Calculated properties

According to hybrid DFT (HSE06), orthorhombic BaSnRuO₅ (Pbam) has a volume per atom of 14.2 A^3/atom.
In experiments on MnCoGa2 (Fm-3m), the volume is 12.47 Å³/atom (diffraction). At the DFT (r2SCAN) level, rhombohedral MnCoGa₂ (R3̄m) shows a volume per atom of 13.9 A^3/atom.
At the DFT (r2SCAN) level, Li2B3O4N (Cmc21) shows a volume per atom of 6.9 A^3/atom.
According to r2SCAN+rVV10, AlSnTaO6 (P21212) has a volume per atom of 10.6 A^3/atom.
At the r2SCAN+rVV10 level, monoclinic Mo₃As₅ (Pm) shows a volume per atom of 17.4 A^3/atom.
At the r2SCAN+rVV10 level, Bi4O5S (P-1) shows a volume per atom of 17.4 A^3/atom.
At the r2SCAN+U level, orthorhombic CoPd₂ZrO₆ (Cmmm) shows a volume per atom of 11.6 A^3/atom.
According to DFT (r2SCAN), β-LiUO2(AsO4) (P-1) has a volume per atom of 14.5 A^3/atom.
At the r2SCAN+U level, orthorhombic FeTiB₂O₆ (Immm) shows a volume per atom of 9.9 A^3/atom.
At the r2SCAN+rVV10 level, orthorhombic MoPt₃P₅ (Pca2₁) shows a volume per atom of 15.4 A^3/atom.
According to r2SCAN+rVV10, orthorhombic MoAu₃P₂ (Pccm) has a volume per atom of 18.0 A^3/atom.
At the DFT (r2SCAN) level, cubic VRe₂Mn (Fm3̄m) shows a volume per atom of 13.7 A^3/atom.